DFT results

crystal	symmetry	theory	average volume per atom [Å³ per atom]	observed
Ca₄Ir₂HgGe	I4/mcm	r2SCAN	24.0	-
Na₂Be₅O₆	P4̄m2	r2SCAN	8.5	-
Nd₇Ni₆In₂Sn	Amm2	r2SCAN	22.9	-
GaCl₂F	Ama2	r2SCAN+rVV10	28.5	-
HfTe4	P21/m	r2SCAN+rVV10	32.0	-
Y7TiGeW7O32	P1	HSE06	12.4	-
LiCuO₂	R3̄m	r2SCAN+U+rVV10	8.5	-
Ta₃Sn₂C₂	P6₃/mmc	r2SCAN	17.1	-
TiAlSi	Cmcm	r2SCAN	14.9	-
RbNi₃In₄	R3̄m	r2SCAN+rVV10	21.9	-
SnTa₂O₆	Pnma	HSE06	14.0	SnTa2O6 (Cc): volume 12.85 Å³/atom (diffraction)
Ba₂Pt	R3̄m	rev-vdW-DF2	43.4	-
GdBeGe	P6₃/mmc	r2SCAN	18.5	-
Nb₂MnFeSi₂	Pmc2₁	r2SCAN	14.1	-
Bi₂Se	P3̄m1	r2SCAN+rVV10	31.9	-
Tl₂ZrO₃	Pnma	r2SCAN	22.1	-
Hf₁₅N₁₆	P3̄m1	r2SCAN+rVV10	11.8	-
Ba₂AsCl	R3̄m	HSE06+D3	34.7	-
Rh₆In₃AsS₄	P2	HSE06	17.3	-
LaCuO₂	P6₃/mmc	r2SCAN	18.1	LaCuO2 (R-3m): volume 18.10 Å³/atom (diffraction)
CuTaW3S8	P63/mmc	r2SCAN	17.5	-
Al2WO6	Pnma	r2SCAN	9.9	-
PbGaF₇	P2₁	r2SCAN	12.6	-
Li2Ta7C6N2	P-3m1	r2SCAN	10.6	-
Li2CaHgAl6Si6O24	P-3	r2SCAN	12.6	-
TiNb₃S₆	Pm	r2SCAN+rVV10	17.9	-
Ag₄V₂O₇	C2/c	r2SCAN	14.1	-
LiLa₃CdO₆	R3̄c	r2SCAN0	13.4	-
Ta₂W₂As	P4/nmm	r2SCAN	16.9	-
Ti₃Ru₂Pd₂	I4/mmm	r2SCAN	14.8	-
NiFe₈Te₈	Cmm2	r2SCAN	23.2	-
ordered Ba₀.₂₅Sr₀.₇₅Mg₂N₂	P2/m	r2SCAN+rVV10	14.6	-